rev-vdW-DF2 predicts that rhombohedral I3Sb has a theoretical band gap of 1.95 eV. In the lab, I3Sb (R-3) shows a band gap of 2.1 eV (single crystal, 295 K, optical absorption).
r2SCAN+rVV10 gives Ag2S4W (space group I-42m) a theoretical band gap of 1.46 eV.
HSE06 predicts that Bi2CdHfO6 (space group R3) has a theoretical band gap of 4.46 eV.
HSE06 predicts that F6MgSn2 (space group Fm-3m) has a theoretical band gap of 4.13 eV.
HSE06 predicts that Ag2F8InRh (space group Cm) has a theoretical band gap of 2.09 eV.
HSE06 gives KP3Zn4 (space group R-3m) a theoretical band gap of 1.16 eV.
DD-r2SCANH with spin-orbit coupling predicts that Cs2SiAsP (space group P-1) has a theoretical band gap of 2.43 eV.
HSE06+D3 gives In2Se4Zn (space group P3m1) a theoretical band gap of 0.83 eV. As measured, In2Se4Zn (thiogallate, I-4) has a band gap of 1.74 eV (300 K, indirect, optical).
HSE06 gives Sr4Re7O28Cl (space group P1) a theoretical band gap of 3.58 eV.
HSE06 gives GaS2ScSe (space group Pmn21) a theoretical band gap of 2.75 eV.
HSE06 gives CaLi2Na2P2 (space group R-3m) a theoretical band gap of 1.92 eV.
HSE06 predicts that AuCsSe (space group P63/mmc) has a theoretical band gap of 0.00 eV.